PET-OMAD-S (machine-learned potential) gives a 2D sheet of BiSnSbTe<sub>4</sub> (remark: without LO-TO splitting) a highest phonon wavenumber at q = 0 (without LO–TO splitting) of 160 1/cm. PET-OMAD-S+D3(BJ) (machine-learned potential) gives As2Se3 in C2/m (remark: without LO-TO splitting) a highest phonon wavenumber at q = 0 (without LO–TO splitting) of 238 1/cm. PET-MAD-S 1.6 (machine-learned potential) predicts that Zr<sub>2</sub>N<sub>2</sub>O in P2<sub>1</sub>/m, no. 11 (+3% biaxial strain in the (001) plane, other dimensions held) (remark: without LO-TO splitting) has a highest phonon wavenumber at q = 0 (without LO–TO splitting) of 671 1/cm. PBEsol gives Cs2IBr in Fm-3m (+1.6% biaxial strain in the (001) plane) (remark: without LO-TO splitting) a highest phonon wavenumber at q = 0 (without LO–TO splitting) of 68 1/cm. MACE-MPA-0 (machine-learned potential) gives Hf<sub>3</sub>La<sub>4</sub>O<sub>12</sub> in R-3, no. 148 (remark: without LO-TO splitting) a highest phonon wavenumber at q = 0 (without LO–TO splitting) of 718 1/cm. PET-MAD-S 1.6+D3(BJ) (machine-learned potential) gives Ga<sub>2</sub>In<sub>2</sub>SSe<sub>3</sub> in P3m1, no. 156 (-1% biaxial strain in the (0001) plane) (remark: without LO-TO splitting) a highest phonon wavenumber at q = 0 (without LO–TO splitting) of 311 1/cm. PET-OMAD-S (machine-learned potential) gives Ga<sub>2</sub>HgLi<sub>2</sub>As in P3m1, no. 156 (remark: without LO-TO splitting) a highest phonon wavenumber at q = 0 (without LO–TO splitting) of 270 1/cm. MACE-MPA-0 (machine-learned potential) gives a sheet of WS2 (+1% uniaxial strain along a shortest lattice vector) (remark: without LO-TO splitting) a highest phonon wavenumber at q = 0 (without LO–TO splitting) of 419 1/cm. PBE predicts that c-boron phosphide (-2% uniaxial strain along [110]) (remark: without LO-TO splitting) has a highest phonon wavenumber at q = 0 (without LO–TO splitting) of 823 1/cm. As measured, unstrained BP (zinc blende, F-43m) has a highest zone-centre phonon of 794 cm⁻¹ (300 K, Raman scattering). PBE+D3(BJ) gives magnesium sulfide in F-43m, no. 216 (-0.75% uniaxial strain along [111]) (remark: without LO-TO splitting) a highest phonon wavenumber at q = 0 (without LO–TO splitting) of 345 1/cm. Measurements on unstrained MgS (Fm-3m) find a highest zone-centre phonon of 240 cm⁻¹ (infrared spectroscopy). GFN1-xTB (tight binding) predicts that h-boron nitride in P6<sub>3</sub>/mmc, no. 194 (-0.75% biaxial strain in the (0001) plane) (remark: without LO-TO splitting) has a highest phonon wavenumber at q = 0 (without LO–TO splitting) of 1300 1/cm. Experimentally, unstrained BN (hexagonal layered (h-BN), P63/mmc) has a highest zone-centre phonon of 1365 cm⁻¹ (powder, Raman spectroscopy). r²SCAN predicts that PdHf in Cmcm, no. 63 (remark: without LO-TO splitting) has a highest phonon wavenumber at q = 0 (without LO–TO splitting) of 179 1/cm.